Simulation summary

Task: estimate the r²SCAN+rVV10 result for Na3TaO4 [C2/c].
Answer: atomic volume 11.8 Å3/atom

Q: What does r²SCAN+rVV10 give for PtTe [No. 166]?
A: The atomic volume is 23.8 Å3/atom.
In the lab, PtTe (R-3m) shows a volume of 22.65 Å³/atom (diffraction).

Task: estimate the r²SCAN+rVV10 result for SnP2S6 [No. 34].
Answer: atomic volume 22.0 Å3/atom

Q: What does rev-vdW-DF2 give for TiMoS5 [No. 31]?
A: The atomic volume is 18.8 Å3/atom.

Q: What does r²SCAN give for Pr2MgGe2 [No. 127]?
A: The atomic volume is 25.0 Å3/atom.
When it is measured, the volume is 24.42 Å³/atom (diffraction).

Q: What does r²SCAN give for BaP2O6 [No. 33]?
A: The atomic volume is 14.1 Å3/atom.
In experiments on BaP2O6 (P212121), the volume is 14.08 Å³/atom (diffraction).

Q: What does r²SCAN give for Na3Sc(BO3)2 [No. 14]?
A: The atomic volume is 11.5 Å3/atom.
In experiments on it, the volume is 11.13 Å³/atom (153 K, diffraction).

Q: What does r²SCAN+rVV10 give for Ra2CaBr6 [No. 189]?
A: The atomic volume is 32.2 Å3/atom.

Q: What does r²SCAN give for ScCuAsI [P-3m1]?
A: The atomic volume is 23.8 Å3/atom.

Task: estimate the r²SCAN result for CsAgPdCl6 [F-43m].
Answer: atomic volume 27.8 Å3/atom

Q: What does r²SCAN give for LiBaBr3 [No. 40]?
A: The atomic volume is 30.0 Å3/atom.

Task: estimate the r²SCAN result for NaCo(CO3)2 [No. 163].
Answer: atomic volume 9.7 Å3/atom

Q: What does r²SCAN+rVV10 give for AsTeI [R3m]?
A: The atomic volume is 32.2 Å3/atom.

Q: What does r²SCAN give for Nb2MoSi2 [No. 12]?
A: The atomic volume is 15.8 Å3/atom.

Q: What does r²SCAN+rVV10 give for Mg4ReN5 [No. 87]?
A: The atomic volume is 9.8 Å3/atom.

Q: What does r²SCAN+rVV10 give for KClO2 [No. 63]?
A: The atomic volume is 17.1 Å3/atom.
As measured, it has a volume of 18.07 Å³/atom (293 K, diffraction).

Q: What does r²SCAN give for ZrGa2 [No. 65]?
A: The atomic volume is 17.7 Å3/atom.
When it is measured, the volume is 17.69 Å³/atom (diffraction).

Q: What does r²SCAN give for tetradymite Bi2Te2S [No. 166]?
A: The atomic volume is 33.3 Å3/atom.
In experiments on Bi2Te2S (R-3m), the volume is 32.29 Å³/atom (diffraction).

Q: What does r²SCAN give for RhIr2Sn3 [No. 38]?
A: The atomic volume is 19.7 Å3/atom.

Q: What does r²SCAN give for CaY2H4O2 [No. 12]?
A: The atomic volume is 12.8 Å3/atom.

Q: What does r²SCAN give for Pb2BrF3 [No. 12]?
A: The atomic volume is 20.5 Å3/atom.

Task: estimate the optB86b-vdW result for AgBiSCl2 [No. 63].
Answer: atomic volume 23.9 Å3/atom
Experimentally, AgBiSCl2 (Cmcm) has a volume of 24.02 Å³/atom (diffraction).

Q: What does r²SCAN give for Ti6C3O4 [No. 166]?
A: The atomic volume is 10.5 Å3/atom.

Q: What does GGA-PBE give for Y4SnCN2 [P3m1]?
A: The atomic volume is 18.6 Å3/atom.